trigonal TiSn2S3Se3 (P3m1), at 0.5 GPa
functional: PBEsol+DMFT
computed energy band gap: 0.37 eV

tetragonal sodium hydrosulfide (I4/m), -1.2% biaxial strain in the (001) plane
functional: PBEsol
lowest optical phonon frequency at Γ (imaginary shown as negative): 42.26 1/cm
average high-frequency dielectric constant: 3.875
static refractive index n(0) averaged over directions: 1.969
refractive index difference n_e − n_o: -0.162

tetragonal SnZnAu2S4 (I-42m), on the lattice of Ag2ZnSnS4
functional: LDA
computed energy band gap: 0.00 eV

trigonal SnPb5S5Te (P3m1), -1% biaxial strain in the (11-20) plane
functional: LDA
density of states within about 0.4 eV of the Fermi energy: 0.071 states/eV per atom

tetragonal Tl2CdCl2 (I4/mmm)
functional: r2SCAN
m_e*: 0.32 mₑ

HgCd2SSe2 (P3m1)
functional: r2SCAN+D3(BJ)+SOC
remark: doubtful: the gap is so narrow that the bands may be inverted
harmonic average of the effective mass of holes over crystal directions: 0.093 mₑ

trigonal Ni2SrAs2 (P-3m1)
functional: AM05
E_f: -0.57 eV atom⁻¹

orthorhombic PbGe (Imm2)
functional: r2SCAN+SOC
density of states within about 0.2 eV of the Fermi energy: 0.120 states/eV per atom

cubic RhPSe (P2_13)
functional: HSE06
average volume per atom: 16.2 Å³/atom

zincblende magnesium selenide (F-43m), +2.25% biaxial strain in the (111) plane, other dimensions held
functional: r2SCAN
lowest optical phonon frequency at Γ (imaginary shown as negative): 254.2 1/cm

rhombohedral cesium hexafluoroosmate(V) (R-3), -1.5% uniaxial strain along [1-100]
functional: HSE06
lattice constant c: 8.285 Å
ρ_calc: 4.660 g/cm3
average nearest-neighbour interatomic distance: 2.038 Å
longest Cs bond length in the first coordination shell: 3.403 Å
average transverse strain: 0.215 %
experiment: unstrained CsOsF6 (R-3): c = 8.12 Å (powder XRD)

cubic InLa7 (Fm-3m), +4.5% uniaxial strain along [110]
functional: LDA
density of states within about 0.2 eV of the Fermi energy: 1.306 states/eV per atom